DFT results

Co6Mg3Al2Si in Immm, at 3 GPa / DFT (LDA) / DOS within ~0.4 eV of E_F: 0.707 states/eV per atom
Mn5Co in Cmmm / DFT-PBEsol (remark: doubtful: the run may have ended in a false, metastable or unconverged electronic or spin state) / formation energy from the elements: -0.01 eV per atom
ordered Hf0.75Ti0.25RhSi in P-1, No. 2 / DFT-HSE06 / DOS within ~0.4 eV of E_F: 0.491 states/eV per atom
ZnGa2Se4 in Fd-3m, No. 227 / HSE12 / calculated E_g (direct): 1.881 eV [experiment: ZnGa2Se4 (defective stannite, I-42m): band gap 2.32 eV (single crystal, 298 K, optical absorption)]
ZrNi2In3 in P6/mmm, No. 191 / PET-OMat-S (machine-learned potential) (remark: without LO-TO splitting) / top zone-centre optical mode: 274 cm-1
CdPb4S4Se in R3m, on the lattice of MgPb4S4Se / TPSS / CBM effective mass: 0.24 m₀
La6CoSn2 in P-62m, +1.5% biaxial strain in the (0001) plane / DFT-HSE06 / calculated energy gap: 0.00 eV
YPd5Se in P4/mmm, No. 123, on the lattice of YPd5Te / BEEF-vdW / reflectivity R(λ = 589 nm): 49.64 % / refractive index n (λ = 589 nm): 3.049 / extinction coefficient at 589 nm: 2.797 / refractive index n (λ = 193 nm): 1.169 / extinction coefficient at 193 nm: 1.686